Calculated properties

At the HSE06+D3(BJ) level, Al5GaTe6 (aluminum gallium telluride) (Cm, #8) (remark: doubtful: it includes the strain energy of another functional's geometry) shows an energy relative to the composition-weighted average of GaTe and AlTe in their C2/m forms of -1.560 meV per atom.
At the hybrid DFT (HSE06) level, In2TeN (P4/mmm, #123) shows a calculated energy gap of 0.00 eV.
According to DFT (r2SCAN), Li2AcBSe3S (Cm, #8) has a hole effective mass m_h* harmonically averaged over directions of 0.664 m_0, a highest Gamma-point phonon wavenumber of the calculated cell of 625.6 cm⁻¹ and an energy relative to the composition-weighted average of Li2AcBS4 and Li2AcBSe4 in their I-42m forms of 3.354 meV per atom.
At the DFT (r2SCAN) level, In2AsN (P4/mmm, #123) shows a min. optical phonon freq. at Γ (imag. as negative) of -186.9 cm⁻¹.
According to PBEsol+DMFT, CV2 (P-3m1, #164) (+5.4% shear deformation between [0001] and [1-100]) has a calculated energy gap of 0.00 eV. When unstrained VC0.5 (alloy, orthorhombic, Pbcn) is measured, the band gap is 0 eV (a metal, no gap).
At the WC level, Zn2SSe (P3m1, #156) shows a calculated minimum direct band gap of 1.352 eV.
At the hybrid DFT (HSE06) level, Pb2GeSeTe2 (Imm2, #44) (at the lattice parameters of Pb2SnSeTe2) shows a calculated minimum direct band gap of 1.088 eV.
At the DFT (PBEsol) level, the Ir-Cu-Al compound IrCu3Al2 (Cmmm, #65) shows a min. optical phonon freq. at Γ (imag. as negative) of 121.9 cm⁻¹.
At the DFT (PBEsol) level, the Ta-Nb-Pt compound Ta3Nb3Pt2 (Pmm2, #25) shows an enthalpy of formation of -0.43 eV per atom.
According to HISS, GaAlP2 (gallium aluminum phosphide) (Cm, #8) has a volume per atom of 20.2 Å³/atom.
At the DFT (r2SCAN) level, the Cd-Cu compound Cd3Cu (Pmm2, #25) shows an electronic density of states near the Fermi level (within about 0.2 eV) of 0.234 states/eV per atom, an average v_F of 13.30 10⁵ m/s, an intraband plasma frequency ω_p (isotropic average) of 8.276 eV and an orientation-averaged ρλ product of 10.46 10⁻¹⁶ Ω m².
According to DFT (r2SCAN), Zn4OTe3 (P-43m, #215) ((001) biaxial strain, ε = -1.5%) (remark: doubtful) has an electronic density of states near the Fermi level (within about 0.2 eV) of 0.105 states/eV per atom.
According to DFT (r2SCAN), TiNi2As2 (P-3m1) has an electronic density of states near the Fermi level (within about 0.2 eV) of 0.743 states/eV per atom, an intraband plasma frequency ω_p (isotropic average) of 4.769 eV, a basal-plane Drude plasma energy ħω_p of 4.724 eV, an intraband plasma energy for polarisation parallel to the c axis of 4.858 eV, an orientation-averaged ρλ product of 9.781 10⁻¹⁶ Ω m² and a basal-plane ρλ of 9.873 10⁻¹⁶ Ω m².
At the DFT (r2SCAN) level, NiAs-type IrSb shows a C13 of 113.2 GPa, a C33 of 356.5 GPa, a C44 of 76.70 GPa, a Poisson's ratio (Voigt–Reuss–Hill average) of 0.330, a longitudinal sound speed in the polycrystalline material of 4.508 km s⁻¹ and an isotropic aggregate V_S of 2.272 km s⁻¹.
At the DFT (PBEsol) level, CuAgB2S2Se2 (C2, #5) shows a bulk modulus K of 103 GPa.
At the DFT (PBEsol) level, CsPbSb (cesium lead antimonide) (R3m, #160) shows a volume per atom of 41.8 Å³/atom.
At the DFT (PBEsol) level, Ti2Pt2Ag2InAl (P-4m2) shows an electronic density of states near the Fermi level (within about 0.2 eV) of 0.478 states/eV per atom, a G_Hill of 37.43 GPa, a Hill-averaged Young's modulus of 104.2 GPa, a C11 of 237.8 GPa, a C12 of 88.33 GPa and a C13 of 153.4 GPa.
According to DFT (LDA), MgHf2C (magnesium hafnium carbide) (R3m, #160) (remark: doubtful: it includes the strain energy of another functional's geometry) has a relative energy E_rel (reference: P63/mmc structure) of 3.66 meV per atom.
According to LDA+SOC, the Sc-Ti-Ni compound ScTiNi4 (F-43m, #216) has an electronic density of states near the Fermi level (within about 0.2 eV) of 0.966 states/eV per atom.
According to DFT (PBEsol), the Pd-Ga compound PdGa5 (P-62m, #189) has a bulk modulus K of 82 GPa.
According to HSE03, the Ta-Cr compound Ta5Cr (P-3m1, #164) (remark: without LO-TO splitting) has a top zone-centre optical mode of 225 cm⁻¹.
At the DFT (r2SCAN) level, the Sc-Cu-Cd compound ScCu4Cd (F-43m, #216) ((110) biaxial strain, ε = -2.4%) shows a ρ of 8.229 g/cm³, a ⟨d_NN⟩ of 2.555 Å, a shortest Cu–X distance (X in the first shell) of 2.411 Å, a largest Cu–ligand distance in the first coordination shell of 2.524 Å and a strain component in the direction normal to (110) of 2.017 %.
At the DFT (r2SCAN) level, FeAs2 (Pnnm) (at 2 GPa) shows a Debye temperature from elastic constants of 550.9 K. When FeAs2 (Pnnm) at ambient pressure is measured, the Debye temperature is 510 K (single crystal, calorimetric, specific heat).
At the DFT (PBEsol) level, Y3AlO (yttrium aluminum oxide) (Pm-3m, #221) (remark: without LO-TO splitting) shows a top zone-centre optical mode of 431 cm⁻¹.